First-principles data

Within DFT-PBEsol, ordered InP₀.₅As₀.₅ [P4̄m2] (strained +2.25% in shear between [001] and [100]) (remark: without LO-TO splitting) is found to have a highest zone-center phonon of 297 cm⁻¹. CdPbO₂ [P4mm] was studied in DFT (LDA) (remark: doubtful), where its hole mass (harmonic mean over directions) equals 0.640 m_e. NbTi₂Si₂Ge [P2/m] (+4.5% biaxial strain in (001), no Poisson relaxation) was studied in PET-MAD-S 1.6 (machine-learned potential), where its energy relative to the unstrained cell equals 58.19 meV/atom and its mean in-plane stress, positive in tension equals 12.32 GPa. Within WC, In3AlP2As2 [Amm2] (Amm2 order with 42% unlike pairs) (remark: doubtful: it includes the strain energy of another functional's geometry) is found to have an energy relative to the Pmm2 order of 5.910 meV/atom. Within DFT-PBE, BiSbSe₃ [Pmc2₁] is found to have a volume of 30.2 Å³ per atom. CuGaSTe [I2₁2₁2₁] (ε_biax = -1.6% in the (010) plane) was studied in PBE+D3(BJ), where its volume equals 22.4 Å³ per atom. Within MACE-MPA-0 (machine-learned potential), Ti3VGe4Si4 [Imm2] is found to have a bulk modulus of 108 GPa. WMoSe4 [P-6m2] was studied in HSE03, where its calculated smallest direct gap equals 1.652 eV. Experiment gives WMoSe4 (alloy, P63/mmc) a smallest direct gap of 1.56 eV (optical absorption at room temperature).